Simulation summary

cubic Ca₂WReO₆ (Fm-3m, no. 225) by GGA-PBEsol => formation enthalpy -2.22 eV/atom
PbP, 2D sheet by HSE06@PBE => ionization potential 5.57 eV
CaH12O6I2 (P321), on the lattice of CaH12O6Br2 by AM05 => electron band mass 0.37 m₀
GeSi4 (Cm) by PBE0@PBE => theoretical energy band gap 1.71 eV [experiment: Si0.8Ge0.2 (alloy, amorphous): optical gap 1.62 eV (film, hydrogenated (a-Si1-xGex:H), glow discharge)]
rhombohedral ordered RuGe₀.₇₅Si₀.₂₅ (R3, no. 146) by GGA-PBEsol (remark: without LO-TO splitting) => highest Γ-point phonon frequency 413 cm^-1
hexagonal PtPb by PET-OMAD-S (machine-learned potential) => volume 22.0 Å3/atom [experiment: volume 21.49 Å³/atom (diffraction)]
hexagonal ordered W₀.₅Mo₀.₅SSe (P-6m2, no. 187), +3% biaxial strain in (0001), no Poisson relaxation by PBE+D3(BJ) => strain energy 24.85 meV atom⁻¹, direction-averaged in-plane stress σ_ip (positive for tension) 6.988 GPa
rhombohedral Zr₃Si₃N₈ (R-3m, no. 166) by GGA-PBE => ρ 4.976 g/cc, mean nearest-neighbour (NN) spacing 1.907 Å, lattice constant a 6.060 Å, lattice parameter c 14.79 Å, mean distance between the zirconium site and the 6 closest atoms 2.182 Å